Calculated properties

Within vdW-DF2, alpha-germanium telluride is found to have a bulk modulus of 21 GPa. As measured, it has a bulk modulus of 38.7 GPa (rhombohedral, ceramic, 300 K, derived from ultrasonic sound velocities).